DFT results

intermetallic LaAuGa₆ (space group P4/mmm, #123) (pressure: 15 GPa) was studied in r²SCAN, where its mean atomic volume equals 17.3 Å³ per atom.

Within GGA-PBEsol, yttrium zirconium lead antimonide (Y₂Zr₂PbSb) (space group Imma, #74) is found to have a mean atomic volume of 25.3 Å³ per atom.

Within PET-OMAD-S (machine-learned potential), InCu2Sn4 (space group R-3m) (-2% biaxial strain in the (11-20) plane) is found to have a mean atomic volume of 22.1 Å³ per atom.

B1 C1 Nb1 Ta1 W2 (space group P1, #1) was studied in r²SCAN+D3(BJ)-ATM, where its mean atomic volume equals 13.3 Å³ per atom.

As1 Ga3 In1 Sb3 (space group R3m, #160) (ε_biax = -3% in the (0001) plane) was studied in r²SCAN, where its mean atomic volume equals 27.6 Å³ per atom.

Within r²SCAN, Rb2Zn2H4ClF (space group I4/mmm) is found to have a mean atomic volume of 15.3 Å³ per atom.

Hg1 Pb3 S2 Se2 (space group Pmm2, #25) was studied in vdW-DF2, where its mean atomic volume equals 30.2 Å³ per atom.

Br2 Cd1 Cl4 Cs1 In1 (space group C2, #5) was studied in PET-OMat-S (machine-learned potential), where its mean atomic volume equals 36.9 Å³ per atom.

Within GGA-PBEsol, W2Ta (space group Cmmm) is found to have a mean atomic volume of 16.2 Å³ per atom.

Within r²SCAN+rVV10, Ge1 Sb1 Sc1 Se4 (space group R3m, #160) is found to have a mean atomic volume of 25.0 Å³ per atom.

magnesium lead zinc selenide (Mg₂PbZnSe₄) (space group I4̄2m, #121) was studied in WC, where its mean atomic volume equals 28.3 Å³ per atom.

intermetallic BaCuSn (space group P6̄m2, #187) was studied in HSE, where its mean atomic volume equals 30.7 Å³ per atom.

As1 B2 P1 (space group P4̄m2, #115) (pressure: 12 GPa) was studied in GGA-PBEsol, where its mean atomic volume equals 11.7 Å³ per atom.

When In2S3 (R-3c) is measured, the volume is 21.83 Å³/atom (diffraction). Within vdW-DF, In₂S₃ (indium sulfide) (space group R3̄c, #167) is found to have a mean atomic volume of 24.5 Å³ per atom.

intermetallic MgNiCuZn (space group F4̄3m, #216) was studied in r²SCAN, where its mean atomic volume equals 13.0 Å³ per atom.

titanium osmium germanide (TiOs₂Ge) (space group Fm3̄m, #225) was studied in HISS, where its mean atomic volume equals 13.8 Å³ per atom.

Within HSE, As2 Cu1 Ga3 Se2 (space group P4̄m2, #115) (pressure: 3 GPa) is found to have a mean atomic volume of 21.7 Å³ per atom.

Within vdW-DF3-opt1, Zn5Ag (space group P4/mmm) is found to have a mean atomic volume of 14.4 Å³ per atom.

As measured, ZnS (P63mc) has a volume of 19.81 Å³/atom (diffraction). Within rVV10, ZnS (space group R-3m) is found to have a mean atomic volume of 20.8 Å³ per atom.

lithium lanthanum phosphide (Li₃LaP₂) (space group P3̄m1, #164) was studied in PET-MAD-S 1.6+D3(BJ) (machine-learned potential), where its mean atomic volume equals 17.3 Å³ per atom.

Experiment gives Mn3V2O8 (Cmce) a volume of 11.99 Å³/atom (diffraction). Mn₃V₂O₈ (manganese orthovanadate) (space group P1̄, #2) was studied in r²SCAN, where its mean atomic volume equals 12.9 Å³ per atom.

Within HSE, molybdenum tin antimonide (Mo₂Sn₃Sb) (space group Fmm2, #42) is found to have a mean atomic volume of 20.4 Å³ per atom.

Measurements on InTaO4 (P2/c) find a volume of 11.98 Å³/atom (diffraction). Within MS-PBEl, InTaO4 (space group F-43m) is found to have a mean atomic volume of 30.0 Å³ per atom.

Within r²SCANh, copper zinc aluminum selenide (Cu₂ZnAl₂Se₅) (space group Cm, #8) is found to have a mean atomic volume of 21.8 Å³ per atom.

Within mBEEF, intermetallic Sc₂NbZn (space group P4/mmm, #123) is found to have a mean atomic volume of 19.6 Å³ per atom.

Al1 As1 Ga3 P3 (space group Pm, #6) was studied in HISS, where its mean atomic volume equals 20.7 Å³ per atom.

Within PET-OMat-S (machine-learned potential), In₂S (indium(I) sulfide) (space group Cmcm, #63) is found to have a mean atomic volume of 26.3 Å³ per atom.

Within vdW-DF-C09, lithium silver iodide (Li₄AgI₅) (space group R3m, #160) is found to have a mean atomic volume of 33.2 Å³ per atom.

Within sX-LDA, Ag1 As1 Bi1 Li1 O6 (space group R3, #146) is found to have a mean atomic volume of 12.3 Å³ per atom.

cesium lead indium chloride (CsPbInCl₆) (space group P312, #149) (uniaxial [112̄0] strain of -2.4%) was studied in GGA-PBEsol, where its mean atomic volume equals 36.1 Å³ per atom.

Within vdW-DF-cx, Al1 As2 In5 Sb4 (space group P3m1, #156) is found to have a mean atomic volume of 31.8 Å³ per atom.

In experiments on unstrained La2CuO4 (Cmce), the volume is 13.63 Å³/atom (diffraction). T′-lanthanum cuprate (ε_biax = +3% in the (110) plane) was studied in LDA, where its mean atomic volume equals 14.5 Å³ per atom.